Simulation summary

## rhombohedral In5Al2As4Bi3 [R3m, rhombohedral], keeping the In5Al2As4Sb3 lattice
HSE results
calculated energy gap: 0.0 eV

## KBaGaO3 [C2/m]
GGA-PBEsol results
atomic volume: 19 Å^3/atom

## hexagonal LiIr [P-6m2, hexagonal]
GGA-PBEsol results
calculated energy gap: 0.0 eV

## rhombohedral Ag5Pd [R32, rhombohedral]
r²SCAN results
length of lattice vector a: 4.976 Å
c: 14.14 Å
mass density: 10.61 g cm⁻³
mean nearest-neighbor separation: 2.867 Å

## orthorhombic BaAl2Se4 [Ama2, orthorhombic]
MACE-MPA-0 (machine-learned potential) results
lowest optical-branch frequency at the BZ center (negative for an imaginary mode): -39.05 cm-1

## geikielite (magnesium titanate), -1.2% uniaxial strain parallel to [1-100]
GGA-PBEsol results
static k value: 19
expt.: unstrained MgTiO3 (R-3): static permittivity = 17 (ceramic, at 1 MHz)

## rhombohedral cadmium cyanamide [R-3m, rhombohedral], +1.5% uniaxial strain parallel to [1-100]
GGA-PBEsol results
remark: doubtful
mean phonon thermal conductivity κph at a temperature of 300 K: 5.793 W m-1 K-1
lattice thermal conductivity in the c direction at room temperature: 6.930 W m-1 K-1
κl,avg (300 K, no isotope scattering): 5.834 W m-1 K-1

## cubic Ba2TlTaO6 [Fm-3m, cubic], -0.8% uniaxial strain parallel to [001]
PET-OMat-S (machine-learned potential) results
remark: without LO-TO splitting
highest-frequency Γ mode without LO–TO splitting: 771 cm-1

## orthorhombic PdPtGe2 [Pmn21, orthorhombic]
GGA-PBEsol results
E_f: -0.5 eV/atom

## tetragonal YSc2InN4 [P4/mmm, tetragonal]
GGA-PBEsol results
remark: doubtful
orientationally averaged effective hole mass (harmonic average): 0.544 m_e

## trigonal HfPtSe3Te [P3m1, trigonal], biaxially strained by +1.5% in the (0001) plane, cell otherwise fixed
r2SCAN+D3(BJ) results
E_strain: 5.486 meV atom⁻¹
mean in-plane stress σ∥ (positive = tensile): 2.303 GPa

## tetragonal Pb4CdTeSe4 [I4/m, tetragonal]
HSE results
remark: doubtful: the cell and its end members may not have kept one structure
E_mix (ref. Pb4CdTe5 and Pb4CdSe5, both I4/m): 11.48 meV atom⁻¹

## tetragonal ScAl4Sb4P [I-4, tetragonal]
DFT-LDA results
orientationally averaged effective hole mass (harmonic average): 0.899 m_e
E_mix (ref. ScAl4P5 and ScAl4Sb5, both I-4): 30.07 meV atom⁻¹

## tetragonal BaPtSi3 [I4mm, tetragonal]
HSE results
atomic volume: 19 Å^3/atom

## rhombohedral Y2NS [R3m, rhombohedral]
HSE results
lowest optical-branch frequency at the BZ center (negative for an imaginary mode): 148.9 cm-1

## trigonal Ba3Se2Te [P-3m1, trigonal]
GGA-PBEsol results
orientationally averaged effective hole mass (harmonic average): 0.482 m_e
Voigt–Reuss–Hill shear modulus: 20.93 GPa
Hill-averaged Young's modulus: 52.89 GPa
single-crystal elastic constant C11: 63.37 GPa
single-crystal elastic constant C12: 20.26 GPa

## SrCu [R-3m], -3% uniaxial strain along [0001], other dimensions held
GGA-PBEsol results
remark: without LO-TO splitting
highest-frequency Γ mode without LO–TO splitting: 189 cm-1

## tetragonal CuInGa4Te8 [P-42m, tetragonal]
GGA-PBEsol results
atomic volume: 30 Å^3/atom

## FeRh3Al2 [P4/mmm], +3% uniaxial strain along [100]
DFT-LDA results
average DOS within approximately ±0.2 eV of the Fermi level: 0.589 states/eV per atom
degree of spin polarisation around EF: -59.29 %
maximum atom-resolved spin moment: 3.040 μ_B

## MgScCu4 [F-43m], +2% uniaxial strain along [111]
WC results
calculated energy gap: 0.0 eV

## monoclinic Cu2HgSnSTe3 [Cm, monoclinic], under 3 GPa
r²SCAN results
lowest optical-branch frequency at the BZ center (negative for an imaginary mode): 32.51 cm-1

## cubic TiTa2Ru [F-43m, cubic], under 9 GPa
GGA-PBEsol results
average DOS within approximately ±0.2 eV of the Fermi level: 0.960 states/eV per atom
⟨vF⟩: 4.696 10⁵ m/s

## tetragonal TaFeIr2 [I-4m2, tetragonal]
GGA-PBEsol results
remark: not the ground state
polycrystalline longitudinal elastic wave velocity vl: 5.204 km/s
speed of sound (shear waves, polycrystal): 2.961 km/s
Debye characteristic temperature from elastic data: 407.8 K

## YHfZn2 [P4/mmm]
DFT-LDA results
average DOS within approximately ±0.2 eV of the Fermi level: 0.776 states/eV per atom
⟨vF⟩: 2.372 10⁵ m/s

## orthorhombic ThSeF2 [Pmmn, orthorhombic]
GGA-PBEsol results
atomic volume: 17 Å^3/atom

## rhombohedral Ag3TiF7 [R3m, rhombohedral], +1% uniaxial strain parallel to [11-20]
GGA-PBEsol results
remark: without LO-TO splitting
highest-frequency Γ mode without LO–TO splitting: 538 cm-1

## rhombohedral rubidium chloride [R3m, rhombohedral]
r²SCAN results
Voigt–Reuss–Hill shear modulus: 7.66 GPa
Hill-averaged Young's modulus: 19.93 GPa
ΔE relative to the B1 phase: 24.20 meV atom⁻¹
polycrystalline Poisson's ratio ν (Hill average): 0.300
polycrystalline longitudinal elastic wave velocity vl: 3.105 km/s
expt.: RbCl (Fm-3m): shear modulus = 7.8 GPa, Poisson's ratio = 0.297 (isotropic average of measured elastic constants), longitudinal speed of sound = 3.08 km/s (at 298 K); RbCl (NaCl structure, Fm-3m): Young's modulus = 19.73 GPa (polycrystal, 298 K, Voigt-Reuss-Hill average of single-crystal constants, from single-crystal elastic constants)

## monoclinic BaSr2Zn3O6 [C2, monoclinic]
GGA-PBEsol results
average electron effective mass: 0.36 m_e

## tetragonal Zr4NiPd [I422, tetragonal]
GGA-PBEsol results
single-crystal elastic constant C33: 189.6 GPa
single-crystal elastic constant C44: 22.65 GPa
polycrystalline Poisson's ratio ν (Hill average): 0.422
polycrystalline longitudinal elastic wave velocity vl: 4.543 km/s
speed of sound (shear waves, polycrystal): 1.673 km/s
Debye characteristic temperature from elastic data: 213.2 K

## tetragonal LiSr2AgO4 [P4/mmm, tetragonal]
optB86b-vdW results
E_f: -2.1 eV/atom

## rhombohedral potassium nitrate [R32, rhombohedral]
r²SCAN results
atomic volume: 17 Å^3/atom
expt.: KNO3 (R3m): volume = 15.92 Å³/atom (diffraction)

## BiSe [Fm-3m]
MGGAC results
average DOS within approximately ±0.2 eV of the Fermi level: 0.801 states/eV per atom
⟨vF⟩: 8.889 10⁵ m/s